According to r2SCAN, Zr2(CN2)N2 [P-3m1, No. 164] has a calculated band gap of 2.33 eV.

According to HSE06, ZnTcO3F3 [P2_1, No. 4] has a calculated band gap of 3.83 eV.

At the HSE06 level, Cu3MoAsSe3 [Pma2, No. 28] shows a calculated band gap of 1.22 eV.

According to r2SCAN, Ce3SbN [P6_3/mmc, No. 194] has a calculated band gap of 0.00 eV.

According to HSE06, ZnAl4P2Se4 [C222, No. 21] has a calculated band gap of 2.79 eV.

At the r2SCAN level, Ba12Lu22AgScO48 [P1, No. 1] shows a calculated band gap of 0.68 eV.

At the DD-r2SCANH with spin-orbit coupling level, Tl3NbS4 [Pnma, No. 62] shows a calculated band gap of 3.14 eV. In experiments on Tl3NbS4 (I-43m), the optical gap is 2.5 eV (optical transmittance edge).

According to HSE06+D3, MgHg(SH)SCl [P2_1/m, No. 11] has a calculated band gap of 2.48 eV.

At the r2SCAN+rVV10 level, Sr6Zn3In2Sn2Se16 [I2_13, No. 199] shows a calculated band gap of 2.11 eV.

According to HSE06, BiScO3 [Pnma] has a calculated band gap of 3.24 eV.

According to HSE06, Lu2Si2O7 [P2_1/c, No. 14] has a calculated band gap of 6.69 eV. When Lu2Si2O7 (C2/m) is measured, the optical gap is 7.15 eV (10 K, exciton peak in synchrotron VUV luminescence excitation).

At the HSE06 level, K8HC13O(OH)7 [P-1, No. 2] shows a calculated band gap of 0.27 eV.